Ni2Pt4Ge3 [Amm2]
functional: r2SCAN
density of states within about 0.2 eV of the Fermi energy: 0.278 states/eV per atom

W2NbC3 [P-62m], under an applied pressure of 10 GPa
functional: r2SCAN
volume per atom: 11 Å3/atom

omeiite (OsAs2) [Pnnm], ε_biax = +0.5% in the (010) plane
functional: PBE
volume per atom: 18 Å3/atom
observed: unstrained OsAs2 (Pnnm): volume = 16.66 Å³/atom (298 K, diffraction)

ScB2 [P6/mmm], fixed YB2 cell
functional: r2SCAN
remark: without LO-TO splitting
maximum zone-center phonon frequency (no LO-TO splitting): 554 cm^-1

MnCoPdNi [Pmm2], -2% biaxial strain in the (001) plane
functional: LDA
remark: doubtful
strain energy per atom: 10.56 meV per atom
mean biaxial stress (tension positive): -7.140 GPa

tetradymite-type Sb2SeTe2 [R-3m], +1.5% biaxial strain in the (0001) plane
functional: PBE+D3(BJ)
strain energy per atom: 3.098 meV per atom
mean biaxial stress (tension positive): 1.115 GPa

SnVSe4 [P2/m]
functional: PBE+D3(BJ)
density of states within about 0.2 eV of the Fermi energy: 0.558 states/eV per atom
spin polarization near the Fermi level: 48.08 %
largest local magnetic moment (spin contribution): 0.931 Bohr magnetons

rock-salt CsF [Fm-3m], +4.5% equibiaxial strain in (001), other strain components zero
functional: GW (G0W0 from PBEsol)
computed Eg (direct): 8.303 eV

LuRbSe2 [R-3m], under uniaxial strain of +1.5% in the [0001] direction
functional: HSE06
computed band gap: 2.9 eV

Se [Pm-3m]
functional: LDA
remark: doubtful: it includes the strain energy of another functional's geometry
energy relative to the P3121 phase: 69.46 meV per atom

ZrNbRu2Si2 [Pm], at 8 GPa
functional: r2SCAN
density of states within about 0.4 eV of the Fermi energy: 0.557 states/eV per atom

LiFeF4 [P21/c]
functional: PBE+U
total magnetic moment per atom: 0.0 μ_B/atom

WSnO5 [I4mm], under an applied pressure of 12 GPa
functional: r2SCAN
remark: doubtful
reciprocal of the direction-averaged inverse hole effective mass: 1.470 mₑ

WSTe [P-3m1], -2.25% biaxial strain in the (0001) plane, other dimensions held
functional: PBE+D3(BJ)
remark: without LO-TO splitting
maximum zone-center phonon frequency (no LO-TO splitting): 413 cm^-1

Zr2Hf2C3N [R-3m], ε_biax = +0.8% in the (10-10) plane
functional: PET-OMat-S (machine-learned potential)
volume per atom: 13 Å3/atom

ordered Mg0.5Zn0.5Ga2N2F2 [F-43m]
functional: SevenNet-0 (machine-learned potential)
lowest q = 0 optical phonon frequency ν_opt (minus sign if imaginary): 40.85 cm^-1